DFT results

ClCu2I [P-4m2] / DFT (PBEsol) / density: 5.392 g cm⁻³ / ⟨d_NN⟩: 2.390 Å / mean I–neighbor distance (4 nearest neighbors): 2.547 Å / mean Cl–neighbor distance (4 nearest neighbors): 2.338 Å
HfN4Nb2Zr [I-4m2] / r2SCAN meta-GGA / density: 9.419 g cm⁻³ / ⟨d_NN⟩: 2.229 Å / a-axis lattice constant: 4.488 Å / c: 8.955 Å / average Nb-site bond length (6 nearest neighbors): 2.244 Å
TiSiSe [P4/nmm] / DFT (PBEsol) / density: 5.453 g cm⁻³ / ⟨d_NN⟩: 2.571 Å / a-axis lattice constant: 3.469 Å / c: 7.842 Å / average Ti-site bond length (9 nearest neighbors): 2.669 Å
BN [P-6m2] / DFT (PBEsol) / density: 3.554 g cm⁻³ / ⟨d_NN⟩: 1.801 Å / a-axis lattice constant: 2.455 Å / c: 2.221 Å / closest interatomic contact involving boron: 1.801 Å [measured: BN (hexagonal B12): density = 2.25 g/cm³ (X-ray density)]
CaGaHSi [P3m1] / DFT (PBEsol) / density: 3.507 g cm⁻³ / ⟨d_NN⟩: 2.066 Å / a-axis lattice constant: 4.054 Å / c: 4.621 Å / average Ca-site bond length (3 nearest neighbors): 2.358 Å [measured: a = 4.091, c = 4.763 Å (diffraction)]
Si3Sn5 [P-43m] / DFT (PBEsol) / density: 4.887 g cm⁻³ / ⟨d_NN⟩: 2.638 Å / a-axis lattice constant: 6.130 Å / mean Sn–neighbor distance (4 nearest neighbors): 2.677 Å / mean Si–neighbor distance (4 nearest neighbors): 2.621 Å
scheelite-type O4SrW / DFT (PBEsol) / density: 6.407 g cm⁻³ / ⟨d_NN⟩: 1.925 Å / a-axis lattice constant: 5.418 Å / c: 11.85 Å / mean Sr–neighbor distance (8 nearest neighbors): 2.577 Å [measured: density = 6.354 g/cm³ (scheelite), a = 5.408 Å (X-ray powder diffraction)]
Cl4KRb3 [Pm-3m] / DFT (PBEsol) / density: 2.668 g cm⁻³ / ⟨d_NN⟩: 3.240 Å / a-axis lattice constant: 6.481 Å / mean K–neighbor distance (6 nearest neighbors): 3.240 Å / mean Rb–neighbor distance (6 nearest neighbors): 3.240 Å
Cd3O4Sr [Pm-3m] / DFT (PBEsol) / density: 7.264 g cm⁻³ / ⟨d_NN⟩: 2.408 Å / a-axis lattice constant: 4.817 Å / mean Cd–neighbor distance (6 nearest neighbors): 2.408 Å / mean Sr–neighbor distance (6 nearest neighbors): 2.408 Å
AgBiS2 [R-3m] / DFT (PBEsol) / density: 7.450 g cm⁻³ / ⟨d_NN⟩: 2.744 Å / a-axis lattice constant: 3.989 Å / c: 18.48 Å / average Ag-site bond length (6 nearest neighbors): 2.717 Å [measured: a = 4.07, c = 19.06 Å (β, matildite); AgBiS2 (matildite, P-3m1): density = 7.07 g/cm³]
KLi3 [Fm-3m] / DFT (PBEsol) / density: 0.781 g cm⁻³ / ⟨d_NN⟩: 3.458 Å / a-axis lattice constant: 7.987 Å / mean K–neighbor distance (8 nearest neighbors): 3.458 Å / mean Li–neighbor distance (8 nearest neighbors): 3.458 Å
C2MoTiV [R3m] / DFT (PBEsol) / density: 6.671 g cm⁻³ / ⟨d_NN⟩: 2.073 Å / a-axis lattice constant: 2.995 Å / c: 21.04 Å / average Mo-site bond length (3 nearest neighbors): 2.057 Å